Simulation summary

PET-OMat-S (machine-learned potential) gives SnGeSi<sub>4</sub> in No. 44 (remark: without LO-TO splitting) a top zone-centre optical mode of 451 1/cm.
r2SCAN predicts that ThRh<sub>2</sub>(10-10) in No. 194 (16.2 Å film) has a surface energy of 1.63 J m-2.
PBEsol predicts that Sb substituting for Sn in Ge5Sn in I-4m2 (1 in 5) (remark: doubtful) has a D(E) averaged from about 0.4 eV below to about 0.4 eV above E<sub>F</sub> of 0.130 states/eV per atom.
PBEsol predicts that AgTlSe<sub>2</sub> in No. 160 has a cell length a of 4.335 Å, a lattice parameter c of 20.88 Å, a crystallographic density D<sub>x</sub> of 6.894 g/cm³, a mean distance to the closest neighbouring atom of 2.598 Å and a smallest interatomic separation of 2.555 Å.
PBE gives Na5Li3O4 in P-43m (remark: doubtful) a direction-averaged hole mass m<sub>h</sub> (harmonic mean) of 1.518 m_e.
rVV10 gives a sheet of In2GaSe4 in P3m1 (1 layer) (remark: doubtful: it includes the strain energy of another functional's geometry) a formation enthalpy of -0.39 eV per atom.
PBE predicts that a sheet of Ge4Se3S has a highest Gamma-point phonon wavenumber of the calculated cell of 292.4 1/cm and a mixing enthalpy ΔH<sub>mix</sub> with respect to GeSe and GeS in the same 2D structure of 3.510 meV atom⁻¹.
PBEsol gives Na<sub>2</sub>LiTe<sub>3</sub> in No. 63 a D(E) averaged from about 0.4 eV below to about 0.4 eV above E<sub>F</sub> of 0.348 states/eV per atom.
LAK gives In2Ga2N3As in Pm a calculated widest band gap in the vicinity of the Fermi level of 0.407 eV and a calculated HOMO-LUMO energy gap ΔE<sub>HL</sub> of 0.131 eV.
PBE predicts that ilmenite-type NiTiO<sub>3</sub>(10-11) (8.4 Å film) has a calculated bandgap of 0.42 eV.
PBE gives NiCu<sub>2</sub> in No. 71 (remark: doubtful: it includes the strain energy of another functional's geometry) a formation enthalpy of 0.03 eV per atom.
mBJ predicts that Li<sub>5</sub>NCl<sub>2</sub> in No. 10 has a calculated bandgap of 3.65 eV.
PBEsol gives LaLuCO in R3m a calculated HOMO-LUMO energy gap ΔE<sub>HL</sub> of 0.000 eV.
PBEsol+D3 predicts that GeSiN<sub>2</sub>O in No. 8 (remark: doubtful: it includes the strain energy of another functional's geometry) has a formation enthalpy of -1.28 eV per atom.
LDA gives a neutral missing molybdenum atom (V<sub>Mo</sub>) in WMoS<sub>3</sub>Se in No. 156 (24-atom cell) (remark: doubtful: the moment doesn't fit the electron count, so bands are partly filled on this k-mesh) a total spin magnetic moment of the cell of 0.763 μB and a maximum spin magnetic moment on a single atom of 0.073 μB.
When Al0.5In0.5N (alloy, wurtzite, P63mc) is measured, the optical gap is 2.56 eV (film, sputtered on sapphire, degenerate n-type 10^20-10^21 cm-3, Burstein-Moss shifted). PBE gives the (11-20) surface of InAlN2 in P3m1 (8.3 Å film) a calculated bandgap of 0.93 eV.
rev-vdW-DF2 predicts that a neutral Si vacancy (next to 9 Si, 3 Ti and 2 W) in TiWSi4 in F222 (36-atom cell, from the pure elements) (remark: doubtful: it includes the strain energy of another functional's geometry) has a formation energy of 1.27 eV.
r2SCAN predicts that AlIn<sub>2</sub>GaAsP<sub>3</sub> in No. 8 has an alloy formation enthalpy from the P-42m parent compounds AlIn<sub>2</sub>GaAs<sub>4</sub> and AlIn<sub>2</sub>GaP<sub>4</sub> of 4.966 meV atom⁻¹.
LDA gives antimony incorporated on the germanium sublattice (Sb<sub>Ge</sub>) (site 1 of 5) in ordered Ge<sub>2.5</sub>Si<sub>0.5</sub>N<sub>4</sub> in No. 6 (1 in 10) (remark: doubtful: it includes the strain energy of another functional's geometry) an energy of substitution of 3.98 eV.
PBE predicts that NaLaHf<sub>2</sub>O<sub>6</sub> in No. 121 has a volume of 13.6 Å^3/atom.
HSE06 gives a neutral missing gallium atom (V<sub>Ga</sub>) in a sheet of GaS (36-atom cell) (remark: doubtful) a CBM depth below vacuum of 6.38 eV.
PBEsol predicts that the (100) surface of CaMnSi in P4/nmm (9.7 Å film) has a net spin moment of 0.67 Bohr magnetons per atom.
PBE gives bismuth incorporated on the selenium sublattice (Bi<sub>Se</sub>) in a sheet of SiSSe (1 in 12) (remark: doubtful) an electron work function of 5.17 eV.
revPBE predicts that V3CrTe6 in R-3 (remark: doubtful: it includes the strain energy of another functional's geometry) has an alloy formation enthalpy from the R-3 parent compounds V<sub>2</sub>Te<sub>3</sub> and Cr<sub>2</sub>Te<sub>3</sub> of -3.755 meV atom⁻¹.
When Cr (Im-3m) is measured, the mean surface energy is 2.3 J/m² (solid at melting point). ADP (force field) predicts that alpha-Cr(110) (6.0 Å film) has a surface energy of 2.19 J m-2.
vdW-DF-cx gives the (010) surface of TiSi in Cmmm (12.7 Å film) an electron work function of 3.71 eV.
LDA gives ordered Mg<sub>0.2</sub>Zn<sub>0.8</sub>S(100) in No. 44 (5.7 Å film) a CBM depth below vacuum of 3.47 eV.
LDA gives Ge substituting for As (site 5 of 5) in Ga3Al3PAs5 in P3m1 (1 in 20) (remark: doubtful: the moment doesn't fit the electron count, so bands are partly filled on this k-mesh) a total spin magnetic moment of the cell of 0.555 μB and a maximum spin magnetic moment on a single atom of 0.080 μB.
LDA predicts that yttrium incorporated on the lanthanum sublattice (Y<sub>La</sub>) in La<sub>4</sub>Bi<sub>3</sub> in No. 220 (1 in 16) has a D(E) averaged from about 0.4 eV below to about 0.4 eV above E<sub>F</sub> of 1.036 states/eV per atom.
HSE06@PBE predicts that the (11-20) surface of CdPbSSe in R3m (8.2 Å film) has a calculated bandgap of 1.90 eV.
HSE06 predicts that wurtzite BN(10-10) (8.9 Å film) has an ionization potential of 7.18 eV.
In the lab, bulk PdSeS (alloy, Pbca) shows a band gap of 0.65 eV. PBEsol gives PdSeS(010) in No. 29 (11.4 Å film) (remark: doubtful: the gap is so narrow that the bands may be crossed or inverted) a calculated lowest direct band-gap energy E<sub>dir</sub> of 0.174 eV.